KCoAu3(CN)6 (P312): calculated and measured properties

Volume: measured: 18.54 Å³/atom (diffraction) | calculated: r2SCAN meta-GGA 18.34 Å³/atom
Density: measured: 4.48 g/cm³ (trigonal, single crystal, measured density) | calculated: r2SCAN meta-GGA 4.5 g/cm³